Calculated properties

- Pb4SnSe5 (I4/mmm), +3% biaxial strain in the (001) plane: DFT-PBEsol average volume per atom 30 Å³ per atom
- orthorhombic NaTaO3 (Pnma), +2% uniaxial strain along [001]: DFT-PBE total energy per atom referenced to zero strain 2.899 meV per atom, σ (uniaxial, tension positive) 4.138 GPa
- CoAl3 (Pm-3m), +2.4% uniaxial strain along [111]: EAM (force field) total energy per atom referenced to zero strain 3.070 meV per atom, σ (uniaxial, tension positive) 2.773 GPa
- NiAgAl2 (R3m): DFT-PBE a-axis length 2.854 Å, lattice parameter c 25.67 Å, ρ 6.068 g cm⁻³, average nearest-neighbour interatomic distance 2.600 Å, shortest Ni–neighbor distance in the first coordination shell 2.426 Å, maximum first-shell bond length around nickel 2.426 Å
- GeTi2O6 (C222): DFT-r2SCAN (remark: doubtful) average electron effective mass 1.56 m_0
- Pt2Si (P-62m), -1.2% biaxial strain in the (0001) plane: PW91 DOS within ~0.2 eV of EF 0.215 states/eV per atom, total energy per atom referenced to zero strain 2.319 meV per atom, average in-plane stress (σxx + σyy)/2 (tensile > 0) -2.179 GPa
- Au (Im-3m): revPBE average volume per atom 19 Å³ per atom; vs observed: Au (Fm-3m): volume = 16.88 Å³/atom (293 K, diffraction)
- GeInSbS4 (I-4m2): RPBE (remark: doubtful) DOS within ~0.2 eV of EF 0.089 states/eV per atom
- Fe2CoPd3Ni2 (Pmmm): EAM (force field) (remark: without LO-TO splitting) highest Γ-point phonon frequency 259 cm⁻¹
- KCu4As2 (R-3m), -1.5% biaxial strain in the (0001) plane: PW91 average volume per atom 18 Å³ per atom
- Pt3Bi2Se2 (I213), -2% uniaxial strain along [110]: DFT-PBE average volume per atom 23 Å³ per atom
- ordered TiGa0.25Al0.75 (Pmmm), +0.5% biaxial strain in the (010) plane: DFT-PBE a-axis length 2.839 Å, lattice constant b 5.620 Å, lattice parameter c 8.128 Å, ρ 4.381 g cm⁻³, average nearest-neighbour interatomic distance 2.807 Å, shortest Ga–neighbor distance in the first coordination shell 2.810 Å